When BeGaAlSiN₄ (space group Pc) is calculated with HSE06, the calculated least direct gap is 5.68 eV.
We ran r2SCAN on WIr₂ (space group Cmcm) and found that its root-mean-square Fermi velocity is 4.44 10⁵ m/s, its plasma frequency along a is 2.69 eV, its plasma frequency along b is 3.59 eV and its plasma frequency along c is 6.09 eV.
When InGa2AlO6 (space group Pna21) is calculated with r²SCAN+rVV10, the calculated least direct gap is 3.12 eV.
When SnS2 (space group R-3m) is calculated with G0W0@r²SCAN (with r²SCAN's spin-orbit coupling added), the calculated least direct gap by G0W0 with spin-orbit coupling is 2.73 eV and the calculated excess of the least direct gap over the band gap by G0W0 with spin-orbit coupling is 0.25 eV.
We ran HSE06 on KGdCuWO₆ (space group P1) and found that its magnetic moment is 0.0 μB per atom.
We ran r2SCAN on TbCoP (space group P6₃/mmc) (spin-restricted) and found that its density is 8.19 g/cm³ and its states at Fermi level is 0.923 per eV per atom.
When GaAlSe₃ (space group I4₁/amd) is calculated with r²SCAN+rVV10, the volume is 25 Å³ per atom.
We ran r2SCAN on NaMoO₃ (space group Im3̄) and found that its density is 4.89 g/cm³, its energy above competing phases is 4 meV/atom, its cohesive energy is 5.24 eV/atom and its states at Fermi level is 0.23 per eV per atom.
We ran G0W0@r²SCAN on CsCaNdTe₃ (space group Pmmn) (remark: 4f levels left out) and found that its calculated band gap by G0W0 is 2.53 eV.
When the (01-12) surface of Ba3Ir2O9 (space group R-3c) is calculated with r2SCAN, the ionization energy is 5.2 eV.
Experimentally, TaO(PO4) (P21/c) has a volume of 14.08 Å³/atom (diffraction). We ran r2SCAN on TaO(PO₄) (space group Pnma) and found that its volume is 15 Å³ per atom.
When FeTa₂O₆ (space group P4₂/mnm) is calculated with r2SCAN, the bulk modulus is 206 GPa.